Within r2SCAN, NiPtBi3 (P21/m) (at 6 GPa) is found to have a longest Pt bond length in the first coordination shell of 2.995 Å and a dilatation ΔV/V of -6.958 %.
calcium iridium gallium oxide (Ca₂IrGaO₆) (C2/m) was studied in PBEsol, where its maximum local spin moment equals 0.867 Bohr magnetons.
Within optB88-vdW, lead tin selenide (PbSn₅Se₆) (C2/m) is found to have a calculated electronic band gap of 0.00 eV.
LiMgSc8Cu2Zn4 (P2/m) was studied in r2SCAN, where its theoretical density equals 4.285 g/cm³, its average nearest-neighbor distance ⟨dNN⟩ equals 2.812 Å, its cell parameter a equals 8.206 Å, its lattice parameter b equals 4.749 Å, its unit-cell parameter c equals 8.225 Å and its conventional unit cell angle β equals 109.5 deg.
Within HSEsol, RuGe (Pnma) is found to have a calculated electronic band gap of 0.00 eV. Experiment gives RuGe (B20 cubic, P213) a band gap of 0.15 eV (ceramic, electrical resistivity).
CuAu-type InCuS₂ was studied in PET-OMat-S (machine-learned potential), where its E_form equals -0.50 eV per atom. Experiment gives InCuS2 (I-42d) a formation enthalpy of -222 kJ/mol (give or take 0.034, from 902 to 1,110 K, by Knudsen-cell mass spectrometry).
calcium lead tin oxide (CaPbSn₂O₆) (Fm3̄m) was studied in SevenNet-l3i5 (machine-learned potential), where its volume equals 13.7 Å3/atom.
Within r2SCAN+D3(BJ), 1T-NbS₂ (+1.2% [11̄00] uniaxial strain) is found to have an average strain perpendicular to the loading direction of -0.249 %.